DFT results

With DFT (PBEsol), we obtain for BiTlS2 (R-3m) (remark: without LO-TO splitting) a top zone-centre optical mode of 236 1/cm.
With r2SCAN+rVV10, we obtain for GeSc2STe3 (R3m) ((0001) in-plane biaxial strain of +0.5%) (remark: without LO-TO splitting) a top zone-centre optical mode of 285 1/cm.
Calculations on Hf2S3Te (P3m1) with rev-vdW-DF2 (remark: without LO-TO splitting) yield a top zone-centre optical mode of 319 1/cm.
When Cl (Cmce) is measured, the highest zone-centre phonon is 540 cm⁻¹ (15 K, Raman spectroscopy). Calculations on Cl (P21/c) with DFT (LDA) (remark: without LO-TO splitting) yield a top zone-centre optical mode of 436 1/cm.
With hybrid DFT (HSE06), we obtain for InTeS (Cmcm) (remark: without LO-TO splitting) a top zone-centre optical mode of 251 1/cm.
With SevenNet-0+D3(BJ) (machine-learned potential), we obtain for Ti2S4Br3Cl (P1) (remark: without LO-TO splitting) a top zone-centre optical mode of 565 1/cm.
With PET-OMat-S+D3(BJ) (machine-learned potential), we obtain for Ba2SeH2 (I4/mmm) (+0.5% biaxial strain in the (100) plane) (remark: without LO-TO splitting) a top zone-centre optical mode of 838 1/cm.
Calculations on SnSe2O6 (P21/c) (under biaxial strain of +2.4% in the (100) plane, other dimensions fixed) with DFT (r2SCAN) (remark: without LO-TO splitting) yield a top zone-centre optical mode of 872 1/cm.
Calculations on In3PAsSb (Cm) with DFT (r2SCAN) (remark: without LO-TO splitting) yield a top zone-centre optical mode of 303 1/cm.
Calculations on CuAgZnGeS4 (I-4) with DFT (LDA) (remark: without LO-TO splitting) yield a top zone-centre optical mode of 369 1/cm.
Calculations on CdBa2S3 (Immm) with DFT (r2SCAN) (remark: without LO-TO splitting) yield a top zone-centre optical mode of 247 1/cm.
With r2SCAN+D3(BJ), we obtain for TaWS2Se2 (P3m1) (remark: without LO-TO splitting) a top zone-centre optical mode of 410 1/cm.